{"compound": "Ti2ZnGa", "space_group": "P4/mmm", "system": "+2.4% biaxial strain in the (001) plane", "method": "r2SCAN", "strain normal to the (001) plane [%]": -3.144}
{"compound": "Fe4CoAl2", "space_group": "R-3m", "system": "at 2 GPa", "method": "PBEsol", "lattice constant a [Å]": 3.948, "lattice constant c [Å]": 17.25, "density [g/cm³]": 7.197, "mean distance to the nearest neighbour [Å]": 2.383, "shortest distance from Al to its first shell of neighbours [Å]": 2.426, "longest distance from Al to its first shell of neighbours [Å]": 2.822}
{"compound": "Ca2AuO2Cl", "space_group": "R-3m", "method": "RS-DDH", "remark": "doubtful: the k-points may have missed a band edge, or a crossing of bands", "calculated band gap [eV]": 4.81}
{"compound": "Ba2YZrO6", "space_group": "C2/m", "system": "+0.75% biaxial strain in the (010) plane", "method": "r2SCAN", "volume [Å³/atom]": 16.0}
{"compound": "CaSc2Te4", "space_group": "I422", "method": "PBEsol", "remark": "doubtful", "mean electronic relative permittivity": 10.70, "long-wavelength refractive index (mean over directions)": 3.271}
{"compound": "Ag3Ni2F7", "space_group": "I4/mmm", "system": "at 16 GPa", "method": "r2SCAN", "volume [Å³/atom]": 11.4}
{"compound": "BaCaSbBr", "space_group": "R-3m", "method": "PBEsol", "volume [Å³/atom]": 37.1}
{"compound": "L12 Fe3Ge", "method": "r2SCAN", "density of states within about 0.2 eV of the Fermi level [states/eV per atom]": 0.396, "mean Fermi velocity [10⁵ m/s]": 5.271, "spin polarisation near the Fermi level [%]": 9.14, "largest spin moment on one atom [μB]": 2.716, "lab value": "ordered moment 2.2 μB (for Fe, magnetization and Mossbauer spectroscopy)"}
{"compound": "CsIrF6", "space_group": "R-3m", "system": "+1.5% uniaxial strain along [0001]", "method": "SCAN", "remark": "doubtful: the average over energy may be far from the value at the Fermi level itself, and can even change the other way", "density of states within about 0.2 eV of the Fermi level [states/eV per atom]": 0.652}
{"compound": "In4GaPSb4", "space_group": "R3m", "method": "PBEsol", "elastic constant C33 [GPa]": 88.47, "elastic constant C44 [GPa]": 19.62, "Poisson's ratio (Hill average)": 0.305, "Vickers hardness (empirical estimate) [GPa]": 3.107, "longitudinal speed of sound in a polycrystal [km/s]": 3.658, "transverse speed of sound in a polycrystal [km/s]": 1.937}
{"compound": "InBP2", "space_group": "P3m1", "system": "+0.75% biaxial strain in the (0001) plane", "method": "PBEsol", "volume [Å³/atom]": 17.9}
{"compound": "KYV2O7", "space_group": "P4/mmm", "method": "PBE+U", "volume [Å³/atom]": 13.2}
{"compound": "Cd5Be2S6Se", "space_group": "R3m", "method": "PET-OMat-S+D3(BJ) (machine-learned potential)", "energy of formation [eV/atom]": -0.68}
{"compound": "ordered Mg0.8Zn0.2S", "space_group": "R3m", "method": "r2SCAN", "hole mass (harmonic mean over directions) [m_e]": 0.678}
{"compound": "MoRu2", "space_group": "C2/m", "system": "+3% uniaxial strain along [100]", "method": "r2SCAN", "longest distance from Ru to its first shell of neighbours [Å]": 2.888, "mean transverse strain [%]": -0.778}
{"compound": "BaTi2AlO6", "space_group": "Cm", "system": "+2% uniaxial strain along [001], other dimensions held", "method": "r2SCAN", "mean distance to the nearest neighbour [Å]": 1.994, "shortest distance from Ba to its first shell of neighbours [Å]": 2.464, "longest distance from Ba to its first shell of neighbours [Å]": 2.644}
{"compound": "TiSn", "space_group": "I4/mmm", "method": "SCAN", "density of states within about 0.2 eV of the Fermi level [states/eV per atom]": 0.916, "mean Fermi velocity [10⁵ m/s]": 3.378}
{"compound": "Ti6SnBi2", "space_group": "P-62m", "method": "AM05", "volume [Å³/atom]": 19.3}
{"compound": "Cu4CdHgSn2Se4Te4", "space_group": "Amm2", "system": "on the lattice of Cu4ZnHgSn2Se4Te4", "method": "HSE06", "calculated smallest direct gap [eV]": 0.344}
{"compound": "CaCuFeGe2", "space_group": "I-4m2", "method": "TASK", "remark": "not the ground state", "density of states within about 0.2 eV of the Fermi level [states/eV per atom]": 0.446, "spin polarisation near the Fermi level [%]": -38.77, "largest spin moment on one atom [μB]": 2.973}
{"compound": "CoNiCu3", "space_group": "Fmm2", "system": "I4mm order", "method": "PET-OMat-S (machine-learned potential)", "volume [Å³/atom]": 11.4}
{"compound": "Y6ScInN8", "space_group": "P2/m", "system": "-1.6% uniaxial strain along [100]", "method": "PBEsol", "mean electron mass [m_e]": 0.22}
{"compound": "Cu5Zn2Al", "space_group": "I4/mmm", "method": "vdW-DF2", "density of states within about 0.2 eV of the Fermi level [states/eV per atom]": 0.273}
{"compound": "hexagonal InGaO3", "system": "+3.38% shear strain between [11-20] and [0001]", "method": "HSE06", "mean distance to the nearest neighbour [Å]": 1.987, "shortest distance from Ga to its first shell of neighbours [Å]": 1.917, "longest distance from Ga to its first shell of neighbours [Å]": 1.965}
{"compound": "Co5Pd3", "space_group": "R3m", "system": "at 5 GPa", "method": "r2SCAN", "change in volume [%]": -2.490}
{"compound": "ScAuNiGa", "space_group": "P63mc", "method": "r2SCAN", "calculated band gap [eV]": 0.00}
{"compound": "Fe4PtAl5", "space_group": "P4/mmm", "method": "MACE-MPA-0 (machine-learned potential)", "volume [Å³/atom]": 12.2}
{"compound": "carbon disulphide", "space_group": "Cmce", "system": "at 1 GPa", "method": "LDA", "mean electron mass [m_e]": 0.50}
{"compound": "Si2S3", "space_group": "R-3", "method": "HSE06", "calculated smallest direct gap [eV]": 1.523}
{"compound": "Ti4Co2LiIn4", "space_group": "P2/m", "method": "SevenNet-l3i5 (machine-learned potential)", "energy of formation [eV/atom]": -0.32}
{"compound": "MoTa2Nb4", "space_group": "C2/m", "system": "at 9 GPa", "method": "MS0", "density of states within about 0.2 eV of the Fermi level [states/eV per atom]": 1.066}
{"compound": "PbHg2ZnTe4", "space_group": "I-4", "method": "SG4", "remark": "without LO-TO splitting", "top optical phonon [cm-1]": 164}